{"formula": "MgGeAs2", "sg": "I-42d", "case": "at 2 GPa", "xc": "GGA-PBEsol", "theoretical Eg^dir [eV]": 0.855}
{"formula": "Ag₂Cd₂I₅Cl", "sg": "Cm", "xc": "PET-OMAD-S (machine-learned potential)", "remark": "doubtful: it relaxed to a cell whose proportions differ from the given one's by over 8%", "highest Gamma-point phonon wavenumber of the calculated cell [1/cm]": 177.3, "alloy formation enthalpy from the C2/m parent compounds AgCdCl₃ and AgCdI₃ [meV per atom]": -5.174}
{"formula": "PbZnO2", "sg": "Pnma", "case": "at 8 GPa", "xc": "PET-OMat-S (machine-learned potential)", "V/N [Å³ per atom]": 13.7}
{"formula": "Pt₂Cu₂AsPS₄", "sg": "Cm", "case": "pressurized to 12 GPa", "xc": "r²SCAN", "remark": "without LO-TO splitting", "top zone-centre optical mode [1/cm]": 484}
{"formula": "K₂H₂Te", "sg": "C2/c", "xc": "MACE-MPA-0 (machine-learned potential)", "V/N [Å³ per atom]": 28.1}
{"formula": "AuCd₂GaO₄", "sg": "I4̄2m", "xc": "r²SCAN", "N(E) within ~0.2 eV of EF [states/eV per atom]": 0.306}
{"formula": "CrVO4-type indium phosphate", "expt.": "bulk modulus 97 GPa (powder, synchrotron XRD in a diamond anvil cell)", "xc": "GGA-PBEsol", "K0 [GPa]": 94}
{"formula": "TiMoS4", "sg": "Pm", "xc": "r²SCAN+D3(BJ)", "N(E) within ~0.4 eV of EF [states/eV per atom]": 0.548}